First-principles data

Within DFT-r2SCAN, FeAu4Cu3 [Pmmm] is found to have a formation energy of 0.00 eV atom⁻¹.
CuPt3Co3 [Cm] was studied in DFT-HSE06 (remark: doubtful: the run may have ended in a false, metastable or unconverged electronic or spin state), where its density of states within about 0.2 eV of the Fermi energy equals 0.304 states/eV per atom, its spin polarisation in the vicinity of the Fermi level equals -19.80 % and its largest local magnetic moment (spin contribution) equals 2.281 μB.
Ag3Cs3As2 [R-3m] was studied in DFT-PBEsol, where its orientationally averaged effective hole mass (harmonic average) equals 0.932 m₀.
In2CoNiSn2 [R3m] (+1.6% biaxial strain in the (11-20) plane) was studied in DFT-PBEsol, where its density of states within about 0.2 eV of the Fermi energy equals 0.584 states/eV per atom, its strain energy equals 4.622 meV atom⁻¹ and its half-trace of the in-plane stress tensor (compression negative) equals 2.415 GPa.
CdAg2SiSe3Te [Cm] (at 0.5 GPa) was studied in DFT-HSE06, where its calculated smallest valence-to-conduction band gap at the same k-point equals 1.290 eV.
CrMo2HfN4 [P-6m2] (P-6m2 order with 14% unlike pairs) was studied in DFT-PBEsol, where its magnetic moment per atom equals 0.16 μ_B/atom.
Within PBEsol+DMFT, TiMoHf2O8 [C222] is found to have a maximum long-time d-shell magnetic moment in the paramagnetic phase of 1.758 μB and a largest instantaneous d-shell magnetic moment of 2.141 μB.
Within DFT-HSE06, Mn2CoNi4 [Imm2] (remark: doubtful: it includes the strain energy of another functional's geometry) is found to have a formation energy of 0.05 eV atom⁻¹.
Within RPA@r2SCAN, InNiRhMg [F-43m] is found to have a formation energy of -0.38 eV atom⁻¹.
C54 TiGe2 (+3% uniaxial strain along [010]) was studied in DFT-r2SCAN, where its cell volume per atom equals 16.2 Å^3/atom. In the lab, unstrained TiGe2 (Fddd) shows a volume of 15.97 Å³/atom (diffraction).
Ag3GeF7 [R3m] (on the lattice of Ag3TiF7) was studied in DFT-r2SCAN, where its mean NN distance equals 2.039 Å and its Ge-site bond length averaged over the 7 nearest neighbours equals 1.906 Å.
In4PAsSb2 [Pmm2] was studied in PET-OMat-S (machine-learned potential), where its total energy with respect to the P-4m2-ordered phase equals -2.712 meV atom⁻¹.
Within DFT (LDA), Mo2Ru3C2N3 [R3m] (at 16 GPa) (remark: doubtful: the average over energy may be far from the value at the Fermi level itself, and can even change the other way) is found to have a density of states within about 0.2 eV of the Fermi energy of 0.484 states/eV per atom.
Within DFT-PBEsol, Na2TeCl4Br2 [I4/mmm] is found to have a formation energy of -1.05 eV atom⁻¹.
Within DFT-r2SCAN, Y3PS2 [C2/m] (C2/m order) is found to have a formation energy of -2.21 eV atom⁻¹.
ZrTiS4 [I-4] was studied in GLLB-SC, where its average electron effective mass equals 1.18 m₀.
Within SevenNet-0 (machine-learned potential), AgLa4S7 [C2/m] is found to have a formation energy of -1.79 eV atom⁻¹.
Within RPA@r2SCAN, AgAu [R-3m] is found to have an energy difference ΔE with respect to the I41/amd phase of 18.64 meV atom⁻¹.
Ga2Al5P4Bi3 [R3m] was studied in DFT-PBEsol, where its cell volume per atom equals 24.8 Å^3/atom.
Cd4AuAgZr2 [Amm2] was studied in SOGGA, where its cell volume per atom equals 19.4 Å^3/atom.
HgKNO3Cl2 [P63/mmc] was studied in DFT-r2SCAN, where its cell volume per atom equals 19.9 Å^3/atom.
Within AM05, In2Rh [I4/mcm] (remark: doubtful: it includes the strain energy of another functional's geometry) is found to have a formation energy of -0.34 eV atom⁻¹.
Within r2SCAN+rVV10, CIN [P4/nmm] is found to have a cell volume per atom of 26.4 Å^3/atom.
CrPd2 [Fmmm] was studied in DFT-PBEsol, where its density equals 10.62 g cm⁻³, its mean NN distance equals 2.630 Å, its cell length a equals 3.818 Å, its b-axis lattice constant equals 3.822 Å, its lattice parameter c equals 11.35 Å and its Pd-site bond length averaged over the 12 nearest neighbours equals 2.713 Å.